akimotoite (magnesium metasilicate) (R-3) by SCAN → G_iso 138 GPa, Young's modulus (isotropic average) 341 GPa, Poisson coefficient ν in the isotropic approximation 0.237, C11 472 GPa, C12 154 GPa, C13 83.8 GPa; vs observed: shear modulus = 130 GPa (Brillouin scattering), Poisson's ratio = 0.24 (akimotoite), C11 = 472 GPa (ilmenite structure, 298 K), C12 = 168 GPa (ilmenite structure, 298 K), C13 = 70 GPa (ilmenite, single crystal); MgSiO3 (phase not stated): Young's modulus = 90 GPa (ceramic)
Mn4Be3Si3O12S (P-43n) by SCAN → G_iso 46.2 GPa, Young's modulus (isotropic average) 123 GPa, Poisson coefficient ν in the isotropic approximation 0.334, C11 171 GPa, C12 100 GPa, C13 100 GPa
rutile ZnF2 (P42/mnm) by vdW-DF-cx → G_iso 34.8 GPa, Young's modulus (isotropic average) 94.2 GPa, Poisson coefficient ν in the isotropic approximation 0.353, C11 121 GPa, C12 93.6 GPa, C13 89.4 GPa; vs observed: shear modulus = 39.33 GPa (rutile, 298 K, Hill average of single-crystal constants, ultrasonic pulse), Poisson's ratio = 0.334 (rutile, 296 K, Hill average from single-crystal elastic constants, ultrasonic pulse), C11 = 125.5 GPa, C12 = 91.8 GPa, C13 = 83 GPa
perovskite sodium magnesium fluoride (Pnma) by BLYP → G_iso 40.3 GPa, Young's modulus (isotropic average) 101 GPa, Poisson coefficient ν in the isotropic approximation 0.248, C11 126 GPa, C12 39.0 GPa, C13 43.0 GPa; vs observed: shear modulus = 46.7 GPa (orthorhombic perovskite, single crystal, 298 K, isotropic average)
CaFeSi2O6 (C2/c) by rVV10 → G_iso 58.1 GPa, Young's modulus (isotropic average) 150 GPa, Poisson coefficient ν in the isotropic approximation 0.291, C11 227 GPa, C12 93.1 GPa, C13 69.5 GPa; vs observed: shear modulus = 61 GPa (hedenbergite, single crystal, 298 K, isotropic aggregate value)
dwornikite (NiSO4·H2O) by r²SCAN → G_iso 35.0 GPa, Young's modulus (isotropic average) 90.2 GPa, Poisson coefficient ν in the isotropic approximation 0.288, C11 174 GPa, C12 75.2 GPa, C13 42.9 GPa
Ru4CeSb12 (Im-3) by r²SCAN → G_iso 59.1 GPa, Young's modulus (isotropic average) 149 GPa, Poisson coefficient ν in the isotropic approximation 0.259, C11 210 GPa, C12 50.0 GPa, C13 50.0 GPa; vs observed: C11 = 152 GPa (filled skutterudite, single crystal, 77 K, ultrasonic phase comparison)
chromium(III) oxychloride (Pmmn) by r2SCAN0 → G_iso 27.4 GPa, Young's modulus (isotropic average) 66.4 GPa, Poisson coefficient ν in the isotropic approximation 0.209, C11 198 GPa, C12 32.7 GPa, C13 5.8 GPa
w-indium nitride by rev-vdW-DF2 → G_iso 52.5 GPa, Young's modulus (isotropic average) 138 GPa, Poisson coefficient ν in the isotropic approximation 0.318, C11 204 GPa, C12 98.5 GPa, C13 81.0 GPa; vs observed: C12 = 104 GPa (wurtzite, 300 K); InN (P63mc): C11 = 225 GPa (film, grazing-incidence inelastic x-ray scattering), C13 = 108 GPa (film, grazing-incidence inelastic x-ray scattering)
Mo2N (I41/amd) by optB88-vdW → G_iso 88.9 GPa, Young's modulus (isotropic average) 243 GPa, Poisson coefficient ν in the isotropic approximation 0.365, C11 541 GPa, C12 143 GPa, C13 239 GPa; vs observed: Mo2N (fcc, Fm-3m): Young's modulus = 401 GPa (film, nanoindentation)
holmium orthovanadate (I41/amd) by LAK → G_iso 53.5 GPa, Young's modulus (isotropic average) 143 GPa, Poisson coefficient ν in the isotropic approximation 0.334, C11 253 GPa, C12 56.4 GPa, C13 92.9 GPa; vs observed: C11 = 246.4 GPa
hexagonal rhenium diboride by MS2 → G_iso 292 GPa, Young's modulus (isotropic average) 690 GPa, Poisson coefficient ν in the isotropic approximation 0.182, C11 685 GPa, C12 173 GPa, C13 127 GPa; vs observed: shear modulus = 276 GPa (polycrystal, 300 K, resonant ultrasound spectroscopy), Young's modulus = 642 GPa (polycrystal, 300 K, resonant ultrasound spectroscopy), Poisson's ratio = 0.21 (hexagonal ReB2 type, 295 K, resonant ultrasound spectroscopy), C11 = 674 GPa (hexagonal ReB2 type, 295 K, resonant ultrasound spectroscopy), C12 = 192 GPa (hexagonal ReB2 type, 295 K, resonant ultrasound spectroscopy), C13 = 185 GPa (295 K, resonant ultrasound spectroscopy)
monoclinic ZrO2 (P21/c) by revTPSS → G_iso 90.2 GPa, Young's modulus (isotropic average) 228 GPa, Poisson coefficient ν in the isotropic approximation 0.264, C11 281 GPa, C12 158 GPa, C13 74.0 GPa; vs observed: shear modulus = 97 GPa (baddeleyite), Young's modulus = 240 GPa (monoclinic, ceramic), Poisson's ratio = 0.3 (monoclinic, ceramic)
A15 trimolybdenum silicide (Pm-3n) by vdW-DF3-opt2 → G_iso 132 GPa, Young's modulus (isotropic average) 338 GPa, Poisson coefficient ν in the isotropic approximation 0.282, C11 483 GPa, C12 146 GPa, C13 146 GPa; vs observed: Young's modulus = 294.2 GPa (293 K), C11 = 505 GPa (single crystal, nanoindentation)
pyrite-type platinum diarsenide by BEEF-vdW → G_iso 76.7 GPa, Young's modulus (isotropic average) 190 GPa, Poisson coefficient ν in the isotropic approximation 0.237, C11 262 GPa, C12 49.0 GPa, C13 49.0 GPa
rock-salt europium sulfide (Fm-3m) by LDA → G_iso 48.6 GPa, Young's modulus (isotropic average) 118 GPa, Poisson coefficient ν in the isotropic approximation 0.211, C11 186 GPa, C12 8.9 GPa, C13 8.9 GPa; vs observed: C11 = 130 GPa (ultrasonic velocity), C12 = 11 GPa (ultrasonic velocity)
rhombohedral antimony by MS2 → G_iso 33.4 GPa, Young's modulus (isotropic average) 81.4 GPa, Poisson coefficient ν in the isotropic approximation 0.220, C11 108 GPa, C12 26.2 GPa, C13 29.6 GPa; vs observed: shear modulus = 20 GPa (trigonal), Young's modulus = 77.9 GPa (as-cast), Poisson's ratio = 0.33 (rhombohedral, polycrystal, derived from measured elastic moduli), C11 = 99.4 GPa (295 K, quoted from Pace et al.), C12 = 34.5 GPa (single crystal, 295 K), C13 = 29.2 GPa (single crystal, 295 K)
rock-salt RbCl (Fm-3m) by revTPSS → G_iso 7.56 GPa, Young's modulus (isotropic average) 19.2 GPa, Poisson coefficient ν in the isotropic approximation 0.269, C11 31.5 GPa, C12 5.1 GPa, C13 5.1 GPa; vs observed: shear modulus = 7.64 GPa (rock salt, 300 K, Hill average of single-crystal elastic constants, ultrasonic pulse), Young's modulus = 21 GPa (cubic, polycrystal, 293 K), Poisson's ratio = 0.297 (rock salt, 295 K, Hill average from single-crystal stiffnesses, ultrasonic pulse), C11 = 36.45 GPa (rock salt, single crystal), C12 = 6.49 GPa (NaCl structure, single crystal, 4.2 K, adiabatic)
zinc-blende aluminum phosphide by MS2 → G_iso 52.7 GPa, Young's modulus (isotropic average) 133 GPa, Poisson coefficient ν in the isotropic approximation 0.260, C11 140 GPa, C12 68.2 GPa, C13 68.2 GPa
PrRu4P12 (Im-3) by LAK → G_iso 106 GPa, Young's modulus (isotropic average) 260 GPa, Poisson coefficient ν in the isotropic approximation 0.224, C11 289 GPa, C12 90.6 GPa, C13 90.6 GPa
GdCOB (Cm) by vdW-DF2 → G_iso 42.7 GPa, Young's modulus (isotropic average) 112 GPa, Poisson coefficient ν in the isotropic approximation 0.308, C11 160 GPa, C12 61.3 GPa, C13 74.4 GPa
LiNaHSiB3O8 (P21/c) by vdW-DF2 → G_iso 36.7 GPa, Young's modulus (isotropic average) 91.4 GPa, Poisson coefficient ν in the isotropic approximation 0.244, C11 128 GPa, C12 30.7 GPa, C13 17.2 GPa
layered perovskite Sr2RuO4 (I4/mmm) by r2SCAN+D3 → G_iso 79.9 GPa, Young's modulus (isotropic average) 204 GPa, Poisson coefficient ν in the isotropic approximation 0.275, C11 324 GPa, C12 64.2 GPa, C13 81.0 GPa; vs observed: shear modulus = 66.8 GPa (a Voigt average, at room temperature, from the elastic constants, on a single crystal), C11 = 232 GPa (single crystal, 300 K, resonant ultrasound spectroscopy), C12 = 106 GPa (single crystal, 300 K, resonant ultrasound spectroscopy), C13 = 85 GPa (tetragonal layered perovskite, single crystal, 4 K, resonant ultrasound spectroscopy)
cubic potassium manganese fluoride by PBEsol → G_iso 28.3 GPa, Young's modulus (isotropic average) 74.7 GPa, Poisson coefficient ν in the isotropic approximation 0.321, C11 120 GPa, C12 44.1 GPa, C13 44.1 GPa; vs observed: shear modulus = 30.96 GPa (perovskite, single crystal, 298 K, Hill average of single-crystal constants, ultrasonic pulse), Poisson's ratio = 0.294 (perovskite, single crystal, 298 K, Hill average of single-crystal constants, ultrasonic pulse), C11 = 114.6 GPa (cubic, single crystal, Brillouin scattering), C12 = 39.7 GPa (perovskite, 293 K, sound velocity)